Computed values

crystal & space group & case & measured & method & remark & result \\
\hline
Bi4 Mg5 Sr1 & #164 & - & - & DFT-LDA & - & volume per atom 28.5 Å³/atom \\
ordered Ga$_{0.4}$Al$_{0.6}$N & #44 & P = 20 GPa & Ga0.4Al0.6N (alloy, wurtzite, P63mc): band gap = 4.72 eV (film, 295 K, optical transmission) & PBEsol+D3 & - & theoretical bandgap energy 3.18 eV \\
ordered Sn$_{0.25}$Ge$_{0.75}$O & #1 & - & - & r²SCAN+rVV10 & - & d$_{max}$ from Ge to its first coordination shell 1.952 Å \\
O1 S7 Ti4 & #1 & - & - & MACE-MPA-0 (machine-learned potential) & doubtful & heat of formation -1.37 eV/atom \\
Ga5AlN2Sb4 & P3m1 & - & - & LAK & doubtful: it includes the strain energy of another functional's geometry & heat of formation 0.10 eV/atom \\
Au1 Ga1 Ni2 & #123 & - & - & rSCAN & - & volume per atom 12.9 Å³/atom \\
ordered Y$_{3}$ZnAl$_{0.5}$In$_{1.5}$ & #107 & - & - & DFT (r2SCAN) & without LO-TO splitting & highest Γ-point phonon frequency 230 cm^-1 \\
NbZn2Ga & P4/mmm & -1.5% uniaxial strain along [100] & - & DFT (PBEsol) & - & volume per atom 14.6 Å³/atom \\
Pd1 Pt1 Si4 & #123 & P = 15 GPa & - & DFT (PBEsol) & - & density of states N(E) averaged over approximately E$_{F}$ ± 0.2 eV 0.215 states/eV per atom \\
Re3 S6 Te2 W1 & #156 & - & - & hybrid DFT (HSE06) & - & density of states N(E) averaged over approximately E$_{F}$ ± 0.4 eV 0.340 states/eV per atom \\
Ba1 Mn1 Sb1 Sn1 & #63 & - & - & vdW-DF-cx & - & theoretical bandgap energy 0.00 eV \\
Al1 Au3 Ga2 Se6 & #12 & - & - & DFT (PBEsol) & - & density 7.387 g/cc; mean NN distance 2.436 Å; lattice constant a 6.537 Å; lattice constant b 11.30 Å; c lattice constant 7.794 Å; conventional unit-cell parameter β 105.9 deg \\